{"compound": "CsCdN₃O₆", "space_group": "R3", "system": "neutral H interstitial (Hᵢ), 33-site supercell", "method": "DD-r2SCANH", "theoretical largest gap near EF [eV]": 5.043, "theoretical gap between the highest occupied and lowest unoccupied levels [eV]": 5.043, "total spin moment per cell [μ_B]": 1, "largest single-site spin moment (m_max) [μ_B]": 0.528}
{"compound": "Cs₂MnSnTe₄", "space_group": "P1̄", "system": "Cu on the Mn site (CuMn), 1 out of 4", "method": "r2SCAN+rVV10", "remark": "doubtful: it includes the strain energy of another functional's geometry", "substitution energy E_sub [eV]": 1.71}
{"compound": "RuGeSi", "space_group": "P4/nmm", "method": "DFT-HSE06", "remark": "doubtful: it includes the strain energy of another functional's geometry", "E_form [eV per atom]": -0.41}
{"compound": "BaPtGa₃", "system": "(100)-oriented film, thickness: approx. 11 Å", "method": "DFT-PBEsol", "WF [eV]": 3.61}
{"compound": "TiTa₃Mo₄", "space_group": "P4/mmm", "system": "neutral Ta vacancy (VTa) (site 2 of 3), 32 atoms per supercell, pure elements as reference", "method": "MACE-MPA-0 (machine-learned potential)", "defect formation enthalpy ΔHf [eV]": 4.40}
{"compound": "Ti₄AuInC₂", "space_group": "P6̄m2", "method": "DFT-r2SCAN", "cell parameter a [Å]": 3.098, "unit-cell parameter c [Å]": 13.88, "calculated density [g cm⁻³]": 7.588, "mean nearest-neighbor separation [Å]": 2.323, "minimum nearest-neighbour distance [Å]": 2.111}
{"compound": "In₆GaSn₂", "space_group": "C2/m", "system": "(100) surface, d_slab = 6.2 Å", "method": "DFT-r2SCAN", "remark": "doubtful", "density of states N(E) averaged over approximately EF ± 0.2 eV [states/eV per atom]": 0.383}
{"compound": "H₂PbAlO₂F₃", "space_group": "P1̄", "method": "SevenNet-l3i5 (machine-learned potential)", "atomic volume [Å^3/atom]": 11.5, "observed": "volume = 11.03 Å³/atom (diffraction)"}
{"compound": "Al₂BPAs₂", "space_group": "P3m1", "system": "(112̄0) surface, d_slab = 5.6 Å", "method": "vdW-DF", "ionization potential (IP) [eV]": 4.68}
{"compound": "Hf2VN3", "space_group": "P-3m1", "system": "W substituting for V, 1 in 4", "method": "DFT-r2SCAN", "remark": "doubtful", "substitution energy E_sub [eV]": 2.31}
{"compound": "InGa₃P₃Sb", "space_group": "P3m1", "system": "(112̄0) surface, d_slab = 8.1 Å", "method": "DFT-PBEsol", "ionization potential (IP) [eV]": 5.06}
{"compound": "monoclinic gallium(III) oxide", "system": "Se on the Ga site (SeGa) (6-fold site), 1 out of 16", "method": "DFT-HSE06", "theoretical largest gap near EF [eV]": 3.295, "theoretical gap between the highest occupied and lowest unoccupied levels [eV]": 0.000, "observed": "undoped Ga2O3 (C2/m): band gap = 4.8 eV"}
{"compound": "zinc-blende beryllium sulfide", "system": "Br on the S site (BrS), Br doping level: 6.25%", "method": "DFT-r2SCAN", "cell parameter a [Å]": 4.893, "average distance from the dopant site to its 4 nearest neighbors [Å]": 2.407, "atomic volume change ΔΩ/Ω0 [%]": 1.489}
{"compound": "Ba2Au4Ga3Sb", "space_group": "C222", "system": "Ca substituting for Ba, 1 in 6", "method": "DFT-HSE06", "substitution energy E_sub [eV]": 0.42}
{"compound": "Y₅InTe₄", "space_group": "I4/m", "method": "DFT-PBEsol", "E_form [eV per atom]": -1.23}
{"compound": "Sc₅PtAu₄", "space_group": "P4/mmm", "system": "Ti on the Sc site (TiSc) (site 2 of 3), 1 out of 20", "method": "SG4", "density of states N(E) averaged over approximately EF ± 0.4 eV [states/eV per atom]": 0.848}
{"compound": "Cd₄SnS₅", "space_group": "I4/mmm", "system": "(110) surface, d_slab = 10.9 Å", "method": "DFT-PBEsol", "density of states N(E) averaged over approximately EF ± 0.2 eV [states/eV per atom]": 0.138}
{"compound": "orthorhombic barium vanadium sulfide", "system": "(110) surface, d_slab = 17.2 Å", "method": "DFT-HSE06", "total magnetic moment per atom [μB/atom]": 0.20}
{"compound": "α′-gallium(III) sulfide", "space_group": "Cc", "system": "Rh on the Ga site (RhGa) (site 2 of 2), 1 out of 12", "method": "r2SCAN+D3(BJ)-ATM", "total spin moment per cell [μ_B]": 2, "largest single-site spin moment (m_max) [μ_B]": 0.980}
{"compound": "V₃Al", "space_group": "P4/mmm", "system": "(110) surface, d_slab = 8.6 Å", "method": "PET-OMat-S (machine-learned potential)", "surface energy [J/m2]": 2.32}
{"compound": "Ba2WInO6", "space_group": "Fm-3m", "system": "neutral O vacancy, 30-atom cell, from the pure elements", "method": "DFT-HSE06", "remark": "doubtful: it includes the strain energy of another functional's geometry", "defect formation enthalpy ΔHf [eV]": 3.76}
{"compound": "GdGa₂", "space_group": "P6/mmm", "system": "(112̄0) surface, d_slab = 4.2 Å", "method": "DFT-PBEsol", "total magnetic moment per atom [μB/atom]": 2.45}
{"compound": "Ta₈Ir", "space_group": "I4/mmm", "system": "(110) surface, d_slab = 13.7 Å", "method": "DFT-r2SCAN", "WF [eV]": 4.84}
{"compound": "Ca3Al2O6", "space_group": "I4/mmm", "system": "(101) surface, 10.8 Å film", "method": "DFT-r2SCAN", "ionization potential (IP) [eV]": 5.03}